Computed values

Task: estimate the DFT-HSE06 result for BaGa2B2O7 (Cmcm) (-3% biaxial strain parallel to (001)).
Answer: atomic volume 12.0 Å³ per atom
Experimentally, unstrained BaGa2B2O7 (Cmcm) has a volume of 12.36 Å³/atom (diffraction).

Task: estimate the DFT-r2SCAN result for D019 Ni3In.
Answer: atomic volume 12.7 Å³ per atom

Task: estimate the MACE-MPA-0 (machine-learned potential) result for VMn3 (Pm-3m).
Answer: atomic volume 11.5 Å³ per atom

Q: What does PET-OMat-S (machine-learned potential) give for Mg2CdHgTe4 (I-4)?
A: The atomic volume is 35.5 Å³ per atom.

Q: What does DFT-PBEsol give for In4NSb3 (I222) (at 4 GPa)?
A: The atomic volume is 22.2 Å³ per atom.

Q: What does DFT-r2SCAN give for La4Y3AlO12 (P-1) (-2.4% biaxial strain in the (100) plane)?
A: The atomic volume is 13.9 Å³ per atom.

Q: What does DFT-PBEsol give for UPb3 (P4/mmm)?
A: The atomic volume is 26.6 Å³ per atom.
Experiment gives UPb3 (Pm-3m) a volume of 27.49 Å³/atom (diffraction).

Task: estimate the DFT-r2SCAN result for ordered LuSe0.8S0.2 (I4/mmm).
Answer: atomic volume 21.6 Å³ per atom

Q: What does rev-vdW-DF2 give for Hf2Sn3Se10 (P-3m1)?
A: The atomic volume is 25.8 Å³ per atom.

Task: estimate the DFT-r2SCAN result for GeSi2O6 (C222) (-1.6% biaxial strain in the (001) plane).
Answer: atomic volume 14.3 Å³ per atom

Task: estimate the vdW-DF2 result for HfZr3N4 (C2/m).
Answer: atomic volume 12.7 Å³ per atom

Q: What does optPBE-vdW give for Hf2Rh2GaAl (P-6m2)?
A: The atomic volume is 16.7 Å³ per atom.

Q: What does BEEF-vdW give for FeNiAs (P-62m) (remark: not the ground state; doubtful)?
A: The atomic volume is 12.9 Å³ per atom.

Q: What does DFT-r2SCAN give for CaTiPb2O6 (P4mm)?
A: The atomic volume is 14.1 Å³ per atom.

Q: What does DFT-PBEsol give for Ag2Se (Pn-3m)?
A: The atomic volume is 29.2 Å³ per atom.
As measured, Ag2Se (P212121) has a volume of 19.86 Å³/atom (290 K, diffraction).

Q: What does MS-PBEl give for LiNi3C (Pm-3m)?
A: The atomic volume is 10.4 Å³ per atom.

Q: What does DFT-PBEsol give for BeCdGe2As4 (I-4)?
A: The atomic volume is 22.3 Å³ per atom.

Q: What does PET-OMat-S (machine-learned potential) give for AuCuCoSn (Ama2)?
A: The atomic volume is 15.4 Å³ per atom.

Q: What does optB86b-vdW give for Pd5Ag2Te (I4mm)?
A: The atomic volume is 16.5 Å³ per atom.

Q: What does DFT-PBEsol give for Ga2Sn4BiAs (Aem2) (+1.2% biaxial strain parallel to (001))?
A: The atomic volume is 31.5 Å³ per atom.

Task: estimate the SevenNet-0 (machine-learned potential) result for RuCrSb2 (Pmc2_1).
Answer: atomic volume 18.8 Å³ per atom

Task: estimate the DFT-HSE06 result for CeRuBiO (P4/nmm).
Answer: atomic volume 20.3 Å³ per atom

Q: What does DFT-r2SCAN give for Ta6W5Nb (Immm)?
A: The atomic volume is 17.0 Å³ per atom.

Task: estimate the r2SCAN+D3(BJ) result for C10H4Br4N2 (Cc) (at 4 GPa).
Answer: atomic volume 12.6 Å³ per atom
In experiments on C10H4Br4N2 (Cc) at ambient pressure, the volume is 15.21 Å³/atom (110 K, diffraction).